First-principles data

## tetragonal RuIr in #123
PBEsol results
volume: 14 Å³ per atom

## rhombohedral KNbSe3 in #160
LDA results
volume: 25 Å³ per atom

## hexagonal Ca2H3PO6 in #189
PBEsol results
volume: 10 Å³ per atom

## monoclinic BaPbSn2S4 in #12
MACE-MPA-0 (machine-learned potential) results
volume: 28 Å³ per atom

## tetragonal LaYAl2O6 in #123, at 3 GPa
MACE-MPA-0+D3(BJ) (machine-learned potential) results
volume: 10 Å³ per atom

## GeSi4 in R3m, +2% biaxial strain in the (10-10) plane
PET-OMAD-S (machine-learned potential) results
volume: 21 Å³ per atom

## rhombohedral ScIn3O6 in #146
PET-OMat-S (machine-learned potential) results
volume: 13 Å³ per atom

## monoclinic Co2Ni2SiGe in #6
PBE results
volume: 11 Å³ per atom

## Ti6GaBSb in P-6, -0.5% uniaxial strain along [0001]
PBE results
volume: 16 Å³ per atom

## orthorhombic GdRhAl in #62
PBE+U results
volume: 20 Å³ per atom

## CaCdPb in P-62m, +2% uniaxial strain along [1-100]
MACE-MPA-0 (machine-learned potential) results
volume: 28 Å³ per atom

## tetragonal LiInCl2 in #123
PBEsol results
volume: 21 Å³ per atom

## trigonal Ti2N in #164
PBEsol results
volume: 12 Å³ per atom
lab value: Ti2N (I41/amd): volume = 12.58 Å³/atom (diffraction)

## trigonal TaSi3C2Ge2 in #156
rev-vdW-DF2 results
volume: 15 Å³ per atom

## cubic CaTiO3 in Pm-3m, +1% biaxial strain in the (001) plane
rigid-ion Morse (force field) results
volume: 12 Å³ per atom
lab value: unstrained CaTiO3 (Pnma): volume = 11.17 Å³/atom (diffraction)

## monoclinic CdMnTe2 in #8, -1.5% uniaxial strain along [100]
PBEsol results
volume: 31 Å³ per atom